InPd3Sr2 in No. 166, lattice fixed to that of Ca2Pd3In
functional: HSEsol
near-Fermi-level density of states (DOS, window half-width ≈ 0.2 eV): 0.335 states/eV per atom

L10 NiPt in P4/mmm
functional: HSE06
near-Fermi-level density of states (DOS, window half-width ≈ 0.2 eV): 0.350 states/eV per atom
spin polarization near the Fermi level: -36.82 %
largest on-site spin moment: 1.325 μB
expt.: Ni0.5Pt0.5 (alloy, Fm-3m): ordered moment 0.28 μB (for Ni, magnetic diffuse neutron scattering)